DFT results

ordered SnS$_{0.4}$Se$_{0.6}$ (R$\bar{3}$m, rhombohedral) (same cell size and shape as Pb$_{5}$S$_{2}$Se$_{3}$) was studied in r2SCAN, where its average nearest-neighbour interatomic distance equals 3.040 Å and its average distance from the Sn site to its 6 nearest neighbors equals 3.048 Å. Within revPBE0+SOC, SnGe$_{3}$Si$_{2}$N$_{8}$ (R3m, rhombohedral) is found to have a theoretical band-gap energy of 4.10 eV. Within PBEsol, Sc$_{3}$In$_{2}$AlN$_{6}$ (P$\bar{3}$m1, trigonal) is found to have a ΔH$_{f}$ of -1.12 eV per atom. Within HISS+SOC, NaMg4Sb3 (P4/mmm) (at 2 GPa) is found to have a theoretical band-gap energy of 0.73 eV. CsRbLiInH$_{6}$ (P3m1, trigonal) was studied in PBEsol+D3(BJ)+SOC (remark: doubtful: it includes the strain energy of another functional's geometry), where its ΔH$_{f}$ equals -0.19 eV per atom. Within PET-MAD-S 1.6+D3(BJ) (machine-learned potential), Cd$_{4}$ZnSe$_{2}$Te$_{3}$ (R3m, rhombohedral) is found to have a bulk modulus B$_{0}$ of 45 GPa. BaCdPt$_{2}$Al (I$\bar{4}$m2, tetragonal) was studied in SevenNet-l3i5 (machine-learned potential), where its elastic modulus C$_{44}$ equals 19.96 GPa, its polycrystalline Poisson's ratio ν (Hill average) equals 0.395, its isotropic aggregate V$_{P}$ equals 3.197 km s⁻¹, its polycrystalline transverse sound velocity equals 1.333 km s⁻¹ and its Debye temperature (elastic) equals 157.9 K. HfO$_{2}$ (C2/m, monoclinic) was studied in r2SCAN (remark: doubtful: two programs disagree under PBEsol), where its bulk modulus B$_{0}$ equals 191 GPa. As measured, HfO2 (PbCl2 type, Pnma) has a bulk modulus of 340 GPa. Within r²SCAN+D4, Bi$_{3}$AlS$_{6}$ (R3m, rhombohedral) (remark: doubtful) is found to have an electron effective mass m* of 0.34 m₀. Within HSE06, InB$_{3}$N$_{2}$As$_{2}$ (Amm2, orthorhombic) (remark: doubtful: it relaxed to a cell whose proportions differ from the given one's by over 8%) is found to have an average DOS within approximately ±0.2 eV of the Fermi level of 0.151 states/eV per atom. HfTi$_{2}$O$_{6}$ (C2, monoclinic) was studied in LDA+U, where its average volume per atom equals 12.4 Å3/atom. SrPbBr$_{4}$ (P4/mmm, tetragonal) was studied in PBEsol, where its electron effective mass m* equals 0.35 m₀. Na$_{2}$CdS$_{2}$ (P3m1, trigonal) was studied in PET-OMAD-S (machine-learned potential), where its bulk modulus B$_{0}$ equals 33 GPa. Within EAM (force field), Ti$_{3}$Cu$_{2}$ (I4/mmm, tetragonal) is found to have an elastic modulus C$_{44}$ of 74.03 GPa, a polycrystalline Poisson's ratio ν (Hill average) of 0.354, an isotropic aggregate V$_{P}$ of 5.123 km s⁻¹, a polycrystalline transverse sound velocity of 2.432 km s⁻¹ and a Debye temperature (elastic) of 327.2 K. As measured, Cu0.4Ti0.6 (alloy, amorphous) has a Debye temperature of 306 K (calorimetric, melt-spun ribbon, from low-temperature T^3 term, pulse calorimetry). TaCr2 (Fd-3m) (+2.25% biaxial strain in the (111) plane, other dimensions held) was studied in HSE06 (remark: without LO-TO splitting), where its highest-frequency Γ mode without LO–TO splitting equals 381 cm^-1. Within PBEsol, Cs$_{2}$Mg$_{2}$Si$_{2}$O$_{7}$ (P$\bar{3}$1m, trigonal) is found to have a Hill shear modulus of 58.46 GPa, a Hill-averaged Young's modulus of 149.1 GPa, an elastic modulus C$_{11}$ of 202.2 GPa, an elastic modulus C$_{12}$ of 82.71 GPa and an elastic modulus C$_{13}$ of 42.58 GPa. Within PBEsol, Ta$_{2}$Nb$_{3}$Ge (R$\bar{3}$m, rhombohedral) is found to have an intrinsic resistivity at 300 K of 54.9 micro-ohm cm. Within PET-OMAD-S (machine-learned potential), HfTaNi4Si4 (Cmmm) (at 20 GPa) (remark: without LO-TO splitting) is found to have a highest-frequency Γ mode without LO–TO splitting of 627 cm^-1. ordered Ga$_{0.25}$Al$_{0.75}$N (R3m, rhombohedral) (+1% isotropic strain within the (0001) plane) was studied in HSE06, where its theoretical smallest direct gap equals 4.394 eV. In the lab, Ga0.25Al0.75N (alloy, P63mc) shows a band gap of 5.2 eV (film, doped, 295 K, photoluminescence). Within PBEsol, CoNi$_{3}$V$_{2}$Si$_{6}$ (Fmm2, orthorhombic) is found to have an isotropic aggregate V$_{P}$ of 7.289 km s⁻¹, a polycrystalline transverse sound velocity of 3.838 km s⁻¹ and a Debye temperature (elastic) of 542.9 K. Y$_{3}$GeSe$_{2}$ (C2/m, monoclinic) was studied in HSE06, where its average DOS within approximately ±0.4 eV of the Fermi level equals 0.258 states/eV per atom. Within r2SCAN, Cs$_{2}$Pb$_{2}$Cl$_{5}$Br (Amm2, orthorhombic) is found to have a ΔH$_{f}$ of -1.75 eV per atom. Within MEAM (force field), PdAl (P2$_{1}$3, cubic) (+0.75% shear, axes [110] and [001]) is found to have a frequency of the lowest Γ-point optical mode (negative values denote imaginary frequencies) of 92.60 cm^-1. Within HSE06, CuIn (P6$_{3}$/mmc, hexagonal) (uniaxially strained by +3% along [1$\bar{1}$00]) (remark: doubtful: the k-mesh, or the interpolation on it, may be too coarse) is found to have an average volume per atom of 19.0 Å3/atom. LaAgAu$_{2}$ (I4/mmm, tetragonal) was studied in r2SCAN, where its ΔH$_{f}$ equals -0.62 eV per atom. RhNiAl2 (P4/mmm) was studied in PBEsol, where its ΔH$_{f}$ equals -0.86 eV per atom. W4Ag (I4/m) was studied in r2SCAN, where its lattice constant a equals 7.114 Å, its c equals 3.195 Å, its theoretical density equals 17.32 g/cm³ and its average nearest-neighbour interatomic distance equals 2.728 Å. In$_{4}$GaP$_{4}$As (I$\bar{4}$m2, tetragonal) was studied in r2SCAN, where its electron effective mass m* equals 0.07 m₀. BeZn$_{2}$CdSe$_{4}$ (P$\bar{4}$2m, tetragonal) was studied in PBEsol+U, where its theoretical smallest direct gap equals 1.430 eV. BaCaMgTe3 (Cmcm) was studied in r2SCAN, where its distance from Ba to its farthest first-shell neighbor equals 3.592 Å. CdAlAsS (R3m, rhombohedral) was studied in SOGGA11-X, where its theoretical smallest direct gap equals 3.878 eV. SrIrRhB$_{2}$ (I$\bar{4}$m2, tetragonal) was studied in MACE-MPA-0 (machine-learned potential) (remark: without LO-TO splitting), where its highest-frequency Γ mode without LO–TO splitting equals 543 cm^-1.